DFT results

ZnTe / GLLB-SC / theoretical band gap 2.11 eV [experimental value: band gap = 2.26 eV (bulk)]
fluorite-type SrCl2 (Fm-3m), at 1.5 GPa / HSE06@PBE / theoretical band gap 6.82 eV [experimental value: SrCl2 (Fm-3m) at ambient pressure: band gap = 7.5 eV (Cl K and L2)]
antiperovskite Sc$_3$BPb / B3PW91 / theoretical band gap 0.00 eV
SnGeO$_4$ (I4$_1$md, #109) / HSE06@PBE / theoretical band gap 2.84 eV
chernovite-(Y) (YAsO$_4$) / r2SCAN+rVV10 / theoretical band gap 4.50 eV
rock-salt PbSe, uniaxial strain ε = -1% along [001] / GW (G0W0@PBE) / theoretical band gap 0.57 eV [experimental value: unstrained PbSe (cubic, Fm-3m): band gap = 0.27 eV (300 K)]
Li$_2$MgO$_2$ (P$\bar{3}$m1, #164) / HSE06 / theoretical band gap 6.97 eV
NaCl-type CaS, (001) plane strained biaxially by -0.75% / PBEsol / theoretical band gap 2.12 eV [experimental value: unstrained CaS (Fm-3m): band gap = 4.4 eV]
Ge$_3$Si (P$\bar{4}$m2, #115), (001) plane strained biaxially by -1.5% / PBE0 / theoretical band gap 1.44 eV
AlCu (P2/m, #10), at the lattice parameters of AgAl / SCAN / theoretical band gap 0.00 eV [experimental value: unstrained AlCu (C2/m): band gap = 0 eV (metallic, no gap)]
ZnMgSSe (Pmm2, #25) / PBE / theoretical band gap 1.98 eV
GaSc$_2$N$_3$ (I4/mmm, #139) / GW (G0W0@PBE) / theoretical band gap 1.34 eV
antifluorite Na$_2$S (Fm$\bar{3}$m, #225), (001) plane strained biaxially by -2% / HSE06@PBE / theoretical band gap 3.58 eV
2H-SiC / HSE03 / theoretical band gap 2.97 eV [experimental value: band gap = 3.2 eV (2H)]
MgSe (Cmc2$_1$, #36) / HSE06@PBE / theoretical band gap 3.56 eV [experimental value: MgSe (zinc blende, F-43m): band gap = 4.05 eV (300 K)]
AlN / r2SCAN / theoretical band gap 4.94 eV [experimental value: band gap = 6.2 eV (adamantine, 300 K)]
BaCd (Pm-3m) / PBEsol / theoretical band gap 0.00 eV
BeZn2Se3 (I-4m2) / HSE06@PBE / theoretical band gap 3.06 eV
Li$_2$K$_2$TeS (Imma, #74) / WC / theoretical band gap 2.62 eV
rhombohedral Bi, at p = 2 GPa / LDA / theoretical band gap 0.00 eV [experimental value: Bi (R-3m) at ambient pressure: smallest direct gap = 0.01 eV (0 K, L-point gap of a semimetal, indirect band overlap)]
PdHf$_2$ (I4/mmm, #139), (001) plane strained biaxially by -0.5% / PBE+SOC / theoretical band gap 0.00 eV
MgZn2S3 (I-4m2), on the lattice of CdZn2S3 / revPBE / theoretical band gap 2.51 eV
ScInN2 (R3m), +2.25% uniaxial strain along [11-20], other dimensions held / r2SCAN / theoretical band gap 1.56 eV
ZnSe, (001) plane strained biaxially by -2.4% / GW (G0W0@PBE) / theoretical band gap 2.40 eV [experimental value: unstrained ZnSe (F-43m): band gap = 2.6 eV (0 K)]